At the PBE0 level, L21 Ru2TiSn shows a computed minimum direct band gap of 1.30 eV.
According to r2SCANh, chalcopyrite cadmium germanium diphosphide (I-42d) has a computed minimum direct band gap of 1.79 eV. Measurements on it find a band gap of 1.72 eV (chalcopyrite).
At the PBEsol-1/2 level, Cs4Ge(P2Se6)2 (Pca21) (geometry from r2SCAN plus rVV10 nonlocal correlation) shows a computed band-gap energy of 1.62 eV. Experimentally, Cs4Ge(P2Se6)2 (orthorhombic) has a band gap of 2.0 eV.
According to BEEF-vdW, Sc5Si3 (P63/mcm) has an a of 7.879 Å and a lattice constant c of 5.802 Å. Experiment gives it a = 7.861, c = 5.812 Å (Mn5Si3 type).
At the RPBE level, BaMnO3 (barium manganese trioxide) (P63mc) (remark: of the electrons alone, at long wavelengths) shows a RI of 2.32 and a refractive index anisotropy (Δn) of 0.727.
At the BLYP level, CeSn3 (Pm-3m) shows an E_f of -0.36 eV atom⁻¹. Experiment gives it a formation enthalpy of -234 kJ/mol (give or take 0.021, by direct calorimetry).
At the r2SCANh level, γ-Ni31Si12 shows a Ni spin moment of 0.00 Bohr magnetons.
At the LDA level, monoclinic diarsenic tritelluride shows an isotropic shear modulus of 26.2 GPa, an isotropic modulus of elasticity E of 63.7 GPa, an isotropic Poisson's ratio of 0.217, an elastic constant C11 of 61.3 GPa, an elastic constant C12 of 12.4 GPa and an elastic constant C13 of 15.1 GPa.
At the PBE+D3 level, KPb2Cl5 (potassium lead chloride) (P21/c) (remark: it relaxed far from the starting structure; the highest of several in any direction) shows an ωLO(Γ) of 224 cm-1.
According to r²SCAN, rock-salt manganous oxide (Fm-3m) has an E_f of -1.89 eV atom⁻¹. Measurements on it find a formation enthalpy of -92 kcal/mol (manganosite, 298 K).
According to B3LYP, zircon-type ytterbium vanadate has an a of 7.104 Å and a lattice constant c of 6.281 Å. As measured, YbVO4 (I41/amd) has a = 7.034, c = 6.243 Å (tetragonal).
At the r²SCAN level, KAg2SbS3 (P-1) shows an E_f of -0.55 eV atom⁻¹.